First-principles data

When B11 CuTi is calculated with revPBE, the N(E) within ~0.2 eV of EF is 0.624 states/eV per atom.
We ran SevenNet-0 (machine-learned potential) on HfNbCo2Si2 (Pmc21) and found that its ΔEf is -0.81 eV per atom.
We ran MACE-MPA-0 (machine-learned potential) on AlB5N6 (Cm) ((001)-plane biaxial strain: +1.6%) and found that its strain energy is 8.070 meV per atom and its average in-plane stress (tensile positive) is 11.77 GPa.
We ran DFT-PBE on WP (P-6m2) and found that its Debye temperature derived from elastic moduli is 464.6 K. Experiment gives WP (Pnma) a Debye temperature of 472 K (single crystal, calorimetric, low-temperature specific heat).
When Cu3PAs (P-6m2) is calculated with SCAN, the calculated band gap is 0.00 eV.
When GaTlMg10 (C2) is calculated with PET-MAD-S 1.6 (machine-learned potential), the Hill shear modulus is 17.30 GPa, the Young's modulus E in the Hill approximation is 44.97 GPa, the Poisson's ratio νH in the Hill approximation is 0.300, the polycrystalline P-wave velocity is 4.321 km s⁻¹, the aggregate shear-wave velocity VS is 2.311 km s⁻¹ and the Debye temperature derived from elastic moduli is 273.9 K.
When an isolated sheet of PbSnSSe is calculated with DFT-PBE (remark: doubtful), the electron affinity χ is 2.71 eV.
We ran LAK on Zr2PbBaO6 (Pmm2) ((001)-plane biaxial strain: +3%) and found that its strain energy is 20.85 meV per atom and its average in-plane stress (tensile positive) is 7.373 GPa.
We ran PBE+D3(BJ) on Ga4TeSeS2 (P3m1) (uniaxially strained by +2% along [1-100]) and found that its average strain perpendicular to the loading direction is -0.480 %.
When Ir3Mo (Pm-3m) is calculated with MACE-MPA-0 (machine-learned potential), the mean atomic volume is 14.6 Å^3/atom. In experiments on Ir3Mo (P63/mmc), the volume is 14.29 Å³/atom (diffraction).
When TaScO4 (P-4m2) is calculated with DFT-r2SCAN, the ΔEf is -3.34 eV per atom.
When CuSbCl2I2 (P3m1) (at 1 GPa) is calculated with PBE+D3(BJ), the N(E) within ~0.2 eV of EF is 0.630 states/eV per atom.
When TiNiO3 (R3c) ((0001)-plane biaxial strain: +1%) is calculated with rigid-ion Morse (force field), the strain energy is 2.512 meV per atom and the average in-plane stress (tensile positive) is 3.920 GPa.
We ran DFT-PBE on PdNi3Si4 (Pm) (on the lattice of PdNi3Ge4) and found that its N(E) within ~0.2 eV of EF is 0.342 states/eV per atom.
When Hf2CaSrO6 (P4/mmm) (under 8 GPa pressure) is calculated with DFT (LDA), the lattice parameter a is 5.651 Å, the c lattice constant is 3.996 Å, the density is 7.556 g/cm3, the average nearest-neighbour interatomic distance is 2.163 Å, the minimum distance from Ca to its nearest neighbors is 2.816 Å and the largest Ca–ligand distance in the first coordination shell is 2.826 Å.
We ran PET-MAD-S 1.6 (machine-learned potential) on Ga2InB2N5 (I-4m2) and found that its B0 is 231 GPa.